Computed values

compound & symmetry & case & observed & theory & V/N [Å3/atom] \\
\hline
Al$_2$MnV & Imm2 & - & - & HSE06 & 12 \\
Sn$_4$CGe$_3$ & P-4m2 & - & - & PET-OMat-S (machine-learned potential) & 26 \\
scheelite ZrGeO$_4$ & - & - & volume 10.41 Å³/atom (diffraction) & PBEsol & 10 \\
YV2Ga2 & I4/mmm & at 10 GPa & - & r²SCAN+SOC & 16 \\
ordered Ga$_{0.5}$Al$_{0.5}$BP$_2$ & Pm & - & - & PBEsol & 16 \\
InPO$_4$ & I4$_1$/amd & - & InPO4 (Cmcm): volume 11.75 Å³/atom (diffraction) & vdW-DF & 12 \\
WTiBaO$_6$ & P312 & - & - & PBEsol & 15 \\
ZnPd$_2$Sc$_3$ & P4/mmm & - & - & r²SCAN & 18 \\
LiIBr2 & P63/mmc, no. 194 & - & - & LDA & 29 \\
Li2HgPbTe4 & I-42m & - & - & r²SCAN+SOC & 34 \\
ZnCd2SeTe2 & P3m1 & - & - & LDA & 29 \\
Al$_2$IrY & Cmcm & - & - & HSE12s & 19 \\